DFT results

Calculations on Zr8Co2NiPd [P422] with mBEEF yield a density of states within about 0.4 eV of the Fermi level of 1.147 states/eV per atom.
Calculations on Zr₂TaRu₆In₃ [Cmmm] with r2SCAN meta-GGA yield a density of states within about 0.4 eV of the Fermi level of 0.471 states/eV per atom, a highest zone-centre vibration of the computed cell of 237.1 cm⁻¹ and an energy of mixing from TaRu2In and ZrRu2In in the P4/mmm structure of -13.77 meV/atom.
Calculations on MnGa₄ [Im3̄m] (biaxial ε∥ = +2%, (001) plane) with OFR2 yield a density of states within about 0.4 eV of the Fermi level of 0.309 states/eV per atom and a largest spin moment on one atom of 1.524 μB. Experimentally, MnGa4 (Im-3m) has an ordered moment of 0.8 μB (for Mn, at 1.5 K, by neutron powder diffraction, on a polycrystal).
With r2SCAN meta-GGA, we obtain for Pt4Pd3Au5 [Cm] a density of states within about 0.4 eV of the Fermi level of 0.820 states/eV per atom and a highest zone-centre vibration of the computed cell of 193.4 cm⁻¹.
Calculations on Mg₄NbS₃O₂ [Cm] with GGA-PBEsol yield a density of states within about 0.4 eV of the Fermi level of 0.423 states/eV per atom and a highest zone-centre vibration of the computed cell of 452.8 cm⁻¹.
With rev-vdW-DF2, we obtain for YZr₂Pt₃ [P4/mmm] a density of states within about 0.4 eV of the Fermi level of 0.843 states/eV per atom.
Calculations on Ta₂NbRu [P4/mmm] with HSE06 hybrid DFT yield a density of states within about 0.4 eV of the Fermi level of 0.436 states/eV per atom.
With r2SCAN+SOC, we obtain for Pb₂CGe [P3m1] a density of states within about 0.4 eV of the Fermi level of 0.256 states/eV per atom.
With WC, we obtain for Ta₆Cd₃Ag [Amm2] a density of states within about 0.4 eV of the Fermi level of 0.554 states/eV per atom.
Calculations on LaBiRuAlO₆ [R3] with r2SCAN meta-GGA yield a density of states within about 0.4 eV of the Fermi level of 0.302 states/eV per atom, a spin polarisation near the Fermi level of -91.20 %, a highest zone-centre vibration of the computed cell of 719.8 cm⁻¹, a largest spin moment on one atom of 0.652 μB and an energy of mixing from La2RuAlO6 and Bi2RuAlO6 in the R-3 structure of -5.528 meV/atom.
With r2SCAN meta-GGA, we obtain for Mg2Y6Ga3Si [I4mm] (-0.8% biaxial strain in the (001) plane) a density of states within about 0.4 eV of the Fermi level of 0.593 states/eV per atom, an energy relative to the unstrained cell of 0.890 meV/atom and a mean in-plane stress, positive in tension of -0.590 GPa.
With HSE06 hybrid DFT, we obtain for Ge₅Sb₃ [Pm3̄m] a density of states within about 0.4 eV of the Fermi level of 0.479 states/eV per atom and a highest zone-centre vibration of the computed cell of 144.2 cm⁻¹.
Calculations on Nb₈Ni₃Ru [C2/m] with HSE06 hybrid DFT yield a density of states within about 0.4 eV of the Fermi level of 0.748 states/eV per atom.
With HSE12s, we obtain for Ti₂Nb₂SeS [Imma] (+1.12% [010]/[001] shear strain) a density of states within about 0.4 eV of the Fermi level of 0.466 states/eV per atom.
Calculations on hexagonal MoP with GGA-PBEsol yield a density of states within about 0.4 eV of the Fermi level of 0.394 states/eV per atom, a Drude plasma energy (mean over directions) of 5.562 eV, a Drude plasma energy (in the basal plane) of 5.262 eV, a Drude plasma energy (along c) of 6.118 eV, a resistivity times mean free path, ρλ (mean over directions) of 11.02 10⁻¹⁶ Ω m² and a resistivity times mean free path, ρλ (in the basal plane) of 12.46 10⁻¹⁶ Ω m².
Calculations on Mg₂RuGa₃ [R3̄m] with HISS yield a density of states within about 0.4 eV of the Fermi level of 0.287 states/eV per atom.
With HSEsol, we obtain for CsCl-type CoAl a density of states within about 0.4 eV of the Fermi level of 0.239 states/eV per atom.
Calculations on MgRuO4 [Pnc2] with revTPSS yield a density of states within about 0.4 eV of the Fermi level of 0.637 states/eV per atom.
With rVV10, we obtain for Nb₃ZrS₅Te₃ [P3m1] a density of states within about 0.4 eV of the Fermi level of 0.624 states/eV per atom, a shear modulus (Hill average) of 22.95 GPa, a Young's modulus (Hill average) of 57.76 GPa, an elastic constant C11 of 105.7 GPa, an elastic constant C12 of 29.39 GPa and an elastic constant C13 of 16.16 GPa.
Calculations on Y₂Ir₃Ga [R3̄m] with GGA-PBEsol yield a density of states within about 0.4 eV of the Fermi level of 0.641 states/eV per atom.
Calculations on Ti4Nb3MoN4 [I4mm] with AM05 yield a density of states within about 0.4 eV of the Fermi level of 0.561 states/eV per atom.
Calculations on Fe₃Zn [Cmmm] with rev-vdW-DF2 (remark: doubtful) yield a density of states within about 0.4 eV of the Fermi level of 1.062 states/eV per atom, a spin polarisation near the Fermi level of -3.64 % and a largest spin moment on one atom of 1.734 μB.
With HSE06 hybrid DFT, we obtain for LaYC₄ [Cmmm] a density of states within about 0.4 eV of the Fermi level of 0.258 states/eV per atom, a highest zone-centre vibration of the computed cell of 1752 cm⁻¹ and an energy of mixing from YC2 and LaC2 in the I4/mmm structure of 48.10 meV/atom.
With GGA-PBEsol, we obtain for Y₄As₃S [Cmmm] a density of states within about 0.4 eV of the Fermi level of 0.218 states/eV per atom, a shear modulus (Hill average) of 58.25 GPa, a Young's modulus (Hill average) of 142.9 GPa, a highest zone-centre vibration of the computed cell of 245.3 cm⁻¹, a Poisson's ratio (Hill average) of 0.226 and a longitudinal speed of sound in a polycrystal of 5.451 km/s.
With AM05, we obtain for TaNbCo₆Al₄ [I4/mmm] (biaxial ε∥ = -0.75%, (001) plane) a density of states within about 0.4 eV of the Fermi level of 0.579 states/eV per atom.
With r2SCAN meta-GGA, we obtain for Cu6SeS3 [R3] a density of states within about 0.4 eV of the Fermi level of 0.704 states/eV per atom, a highest zone-centre vibration of the computed cell of 299.0 cm⁻¹ and an energy of mixing from Cu3S2 and Cu3Se2 in the R32 structure of 3.679 meV/atom.
With PBEsol+SOC, we obtain for LaCuAl3 [Fmm2] a density of states within about 0.4 eV of the Fermi level of 0.305 states/eV per atom.
With GGA-PBEsol, we obtain for Mn₂OsC₆As₆ [P3̄1m] a density of states within about 0.4 eV of the Fermi level of 0.351 states/eV per atom, a spin polarisation near the Fermi level of -0.85 % and a largest spin moment on one atom of 3.917 μB.
With HSE06 hybrid DFT, we obtain for VMo₃Cu₄Al₄ [I4mm] (4 GPa) a density of states within about 0.4 eV of the Fermi level of 0.319 states/eV per atom.
With r2SCAN meta-GGA, we obtain for Sr₂Ni₄SiGe₃ [Amm2] a density of states within about 0.4 eV of the Fermi level of 0.588 states/eV per atom, a highest zone-centre vibration of the computed cell of 351.6 cm⁻¹ and an energy of mixing from SrNi2Si2 and SrNi2Ge2 in the I4/mmm structure of -2.005 meV/atom.
Calculations on LuZrRu2 [Fm-3m] with WC yield a density of states within about 0.4 eV of the Fermi level of 0.507 states/eV per atom.
Calculations on IrSiGe [Pmn2₁] with GGA-PBEsol yield a density of states within about 0.4 eV of the Fermi level of 0.375 states/eV per atom, a shear modulus (Hill average) of 76.66 GPa, a Young's modulus (Hill average) of 199.3 GPa, a highest zone-centre vibration of the computed cell of 439.1 cm⁻¹, an energy of mixing from IrGe2 and IrSi2 in the Pnnm structure of -10.51 meV/atom and a Poisson's ratio (Hill average) of 0.300.